Simulation summary

## Co2Au5Si [Pbam, #55]
LDA results
remark: doubtful: it includes the strain energy of another functional's geometry
energy of formation: 0.13 eV per atom

## NbMo3Se6Te2 [P3m1, #156], under 4 GPa
r2SCAN results
density of states within about 0.4 eV of the Fermi level: 0.274 states/eV per atom

## WTiMo2S8 [Imm2, #44]
LDA results
theoretical band gap: 0.00 eV

## Ti6Al2O [Fm-3m, #225]
PBEsol results
bulk modulus: 143 GPa

## SrCu6F8 [R-3]
PET-MAD-S 1.6 (machine-learned potential) results
bulk modulus: 78 GPa

## BaNiS3 [P6_3/mmc, #194]
PBEsol results
remark: without LO-TO splitting
top optical phonon: 360 cm⁻¹

## trigonal BaSi2 [P-3m1, #164], -3% axial strain in the [1-100] direction
LAK results
density of states within about 0.2 eV of the Fermi level: 0.243 states/eV per atom
mean Fermi velocity: 5.774 10⁵ m/s

## Ne [Fm-3m, #225], under 4 GPa
G0W0+BSE results
binding energy of the lowest direct exciton: 3.471 eV
energy of the lowest bright exciton: 17.32 eV
refractive index at 589 nm with excitons: 1.164
observed: Ne (solid, Fm-3m) at ambient pressure: exciton binding energy = 4.1 eV (single crystal, n=1 Frenkel exciton)

## Sc2O3 [Pbca], +2.4% biaxial strain in the (100) plane
PBEsol results
mean electron mass: 2.41 electron masses

## Fe2Pt2PdNi2 [C2/m], +1% uniaxial strain along [001]
BEEF-vdW results
net moment: 1.16 μB per atom

## Cr3Re4 [I4/mmm, #139]
r2SCAN results
density of states within about 0.2 eV of the Fermi level: 0.949 states/eV per atom

## BeZnSi2As4 [P1]
r2SCAN results
remark: doubtful
mean electron mass: 0.35 electron masses

## VHf3S4Te4 [P3m1, #156], sheared by +1.2% between the [11-20] and [0001] axes
mBEEF results
remark: doubtful: the cells may differ in a second way, such as a distortion that only some of them made, so their differences needn't come from the stated change
density of states within about 0.4 eV of the Fermi level: 0.294 states/eV per atom
spin polarisation near the Fermi level: 28.94 %
largest spin moment on one atom: 1.727 μB

## NbRu5Al4 [P4/mmm, #123], under 1.5 GPa
LDA results
density of states within about 0.2 eV of the Fermi level: 0.623 states/eV per atom

## chalcopyrite-type CuPN2, -2.4% strain along [001], no Poisson relaxation
HSE06 results
theoretical smallest direct gap: 3.730 eV
median energy of the optical transitions: 10.30 eV
energy relative to the unstrained cell: 6.491 meV/atom
uniaxial stress, positive in tension: -8.592 GPa

## InGaAl2N3P [Ima2]
vdW-DF results
remark: doubtful: it includes the strain energy of another functional's geometry
energy of formation: -0.62 eV per atom

## ordered Al0.5Ga0.5PTe2Se2 [P1, #1], +1% strain along [100], no Poisson relaxation
GLLB-SC results
mean electron mass: 0.67 electron masses

## TiPt7 [Fm-3m, #225]
r²SCAN-L results
density of states within about 0.2 eV of the Fermi level: 1.075 states/eV per atom

## Tl2YBiS4 [P-1, #2]
PET-OMAD-S (machine-learned potential) results
energy of formation: -0.83 eV per atom

## NbCu [P4/nmm, #129]
SCAN results
energy of formation: 0.16 eV per atom

## IrPt2Cu3 [Pmmm], on the lattice of CoPt2Cu3
SevenNet-l3i5 (machine-learned potential) results
bulk modulus: 295 GPa

## Cs2GeClBr3 [Immm, #71]
WC results
energy of formation: -1.63 eV per atom

## ordered In0.5Al0.5N [P-3m1, #164]
PBEsol results
lattice constant a: 3.563 Å
lattice constant c: 9.125 Å
density: 5.622 g/cm³
mean distance to the nearest neighbour: 2.014 Å

## Y5P4Sb [R-3m], -4.5% biaxial strain in the (10-10) plane, other dimensions held
PBEsol results
density of states within about 0.2 eV of the Fermi level: 0.168 states/eV per atom
energy relative to the unstrained cell: 67.88 meV/atom
mean in-plane stress, positive in tension: -11.41 GPa

## coesite (SiO2) [C2/c, #15], -2.4% strain along [001], no Poisson relaxation
HSE06 results
remark: doubtful: a label or description may not fit the structure that was computed
theoretical smallest direct gap: 8.021 eV
observed: unstrained SiO2 (P42/mnm): optical gap = 8.75 eV (single crystal, 290 K, optical absorption threshold)

## Li2NaTa3O9 [P-3m1]
PBEsol results
energy of formation: -2.68 eV per atom

## C20H18 [C2], at 4.5 GPa
rVV10 results
remark: without LO-TO splitting
top optical phonon: 3151 cm⁻¹

## fergusonite YNbO4
PBEsol results
transverse speed of sound in a polycrystal: 3.463 km/s
elastic Debye temperature: 502.5 K

## CsCaSbCl6 [P312, #149], biaxial ε_∥ = -0.5%, (0001) plane
r2SCAN results
volume: 36.6 Å³ per atom

## Ga4Al3As7 [R3, #146]
GFN1-xTB (tight binding) results
shear modulus (Hill average): 28.80 GPa
Young's modulus (Hill average): 74.63 GPa
Poisson's ratio (Hill average): 0.296
Vickers hardness (empirical estimate): 4.348 GPa
longitudinal speed of sound in a polycrystal: 4.663 km/s
transverse speed of sound in a polycrystal: 2.511 km/s

## Mg4HgTe5 [R-3m], at 2 GPa
r2SCAN results
density of states within about 0.2 eV of the Fermi level: 0.156 states/eV per atom

## A15 V3Si [Pm-3n, #223], +1.5% strain along [111], no Poisson relaxation
optB86b-vdW results
theoretical band gap: 0.00 eV
observed: unstrained V3Si (Pm-3n): band gap = 0 eV (a metal, no gap)